Task: estimate the PET-OMat-S+D3(BJ) (machine-learned potential) result for SiGeO4 (space group Cmmm, #65).
Answer: bulk elastic modulus 249 GPa

Task: estimate the SevenNet-0 (machine-learned potential) result for In2GaAlSe6 (space group P-6m2, #187).
Answer: bulk elastic modulus 54 GPa

Task: estimate the SevenNet-0 (machine-learned potential) result for NbTaCSi (space group R3m).
Answer: bulk elastic modulus 203 GPa

Q: What does GFN1-xTB (tight binding) give for Mo4S3Se4Te (space group P3m1, #156) (remark: doubtful: it relaxed to a cell whose proportions differ from the given one's by over 8%)?
A: The bulk elastic modulus is 52 GPa.

Q: What does PET-OMat-S (machine-learned potential) give for SrZrAl8 (space group C2/m)?
A: The bulk elastic modulus is 64 GPa.

Task: estimate the PET-OMat-S (machine-learned potential) result for Y2Sc2InN5 (space group Cm, #8).
Answer: bulk elastic modulus 163 GPa

Q: What does PET-MAD-S 1.6 (machine-learned potential) give for SiSn (space group Fm-3m)?
A: The bulk elastic modulus is 60 GPa.

Task: estimate the SevenNet-l3i5+D3(BJ) (machine-learned potential) result for Al4As3P (space group P3m1).
Answer: bulk elastic modulus 79 GPa

Q: What does PBEsol give for GeSiSb2O (space group Cc)?
A: The bulk elastic modulus is 22 GPa.

Q: What does PET-OMAD-S (machine-learned potential) give for Ge8Se7Te (space group C2/m, #12)?
A: The bulk elastic modulus is 61 GPa.

As measured, CdTe (zincblende, F-43m) has a bulk modulus of 42 GPa (powder, high-pressure XRD).
Task: estimate the rev-vdW-DF2 result for wurtzite CdTe (space group P63mc, #186).
Answer: bulk elastic modulus 38 GPa

Task: estimate the LDA result for RbMgF3 (space group Pm-3m, #221) (cell parameters taken from KMgF3).
Answer: bulk elastic modulus 115 GPa

As measured, Sb (trigonal, R-3m) has a bulk modulus of 42 GPa.
Task: estimate the LDA result for Sb (space group R-3m, #166) (initial space group P21/m).
Answer: bulk elastic modulus 67 GPa

Q: What does PBEsol give for NaBiTi2O6 (space group P4/mmm)?
A: The bulk elastic modulus is 190 GPa.

Task: estimate the PBEsol result for BaNa2S2 (space group P-3m1, #164).
Answer: bulk elastic modulus 37 GPa

Task: estimate the MACE-MPA-0 (machine-learned potential) result for AlGaS3 (space group R32, #155).
Answer: bulk elastic modulus 91 GPa

Task: estimate the PET-OMAD-S (machine-learned potential) result for Ga7N6As (space group R3m).
Answer: bulk elastic modulus 147 GPa

Q: What does PET-OMat-S (machine-learned potential) give for ZnSnH6 (space group Imma, #74)?
A: The bulk elastic modulus is 24 GPa.

Task: estimate the PET-MAD-S 1.6 (machine-learned potential) result for Ir2ZnSi2 (space group P-3m1).
Answer: bulk elastic modulus 191 GPa

Q: What does LDA give for InSbSe2Te (space group R3m, #160)?
A: The bulk elastic modulus is 45 GPa.

In the lab, FeSi (P213) shows a bulk modulus of 176 GPa (B20, single crystal, single-crystal X-ray diffraction).
Q: What does PBEsol give for epsilon-FeSi (space group P213, #198)?
A: The bulk elastic modulus is 240 GPa.

Q: What does PBE give for PbGe3 (space group P-4m2, #115)?
A: The bulk elastic modulus is 44 GPa.

Task: estimate the PBEsol result for YTaO4 (space group Cmmm, #65).
Answer: bulk elastic modulus 186 GPa

Q: What does PET-OMAD-S (machine-learned potential) give for Mg6HgTe7 (space group R3m, #160)?
A: The bulk elastic modulus is 40 GPa.

Q: What does PBEsol give for Co4N (space group Pm-3m, #221)?
A: The bulk elastic modulus is 252 GPa.

Experiment gives SiC (phase not stated) a bulk modulus of 213 GPa (ceramic).
Task: estimate the r2SCAN result for SiC (space group P3m1, #156).
Answer: bulk elastic modulus 215 GPa

Task: estimate the GFN1-xTB (tight binding) result for SnGe (space group P63mc, #186).
Answer: bulk elastic modulus 65 GPa

Experiment gives BaSe (Fm-3m) a bulk modulus of 36 GPa (NaCl type, mean cation polyhedral modulus, equals crystal's by symmetry).
Task: estimate the PBE result for rock-salt BaSe (space group Fm-3m).
Answer: bulk elastic modulus 36 GPa

Task: estimate the GFN1-xTB (tight binding) result for Pb4SSe2Te (space group Pmm2).
Answer: bulk elastic modulus 56 GPa

Experiment gives Cu (Fm-3m) a bulk modulus of 133 GPa (typical textbook value).
Q: What does SevenNet-l3i5 (machine-learned potential) give for face-centered cubic Cu?
A: The bulk elastic modulus is 155 GPa.

Task: estimate the PET-OMAD-S (machine-learned potential) result for LuAlSn (space group Imma, #74).
Answer: bulk elastic modulus 71 GPa

Task: estimate the PBEsol+D3(BJ) result for Cd2AsCl (space group P3m1, #156) (remark: doubtful: it relaxed to a cell whose proportions differ from the given one's by over 8%).
Answer: bulk elastic modulus 27 GPa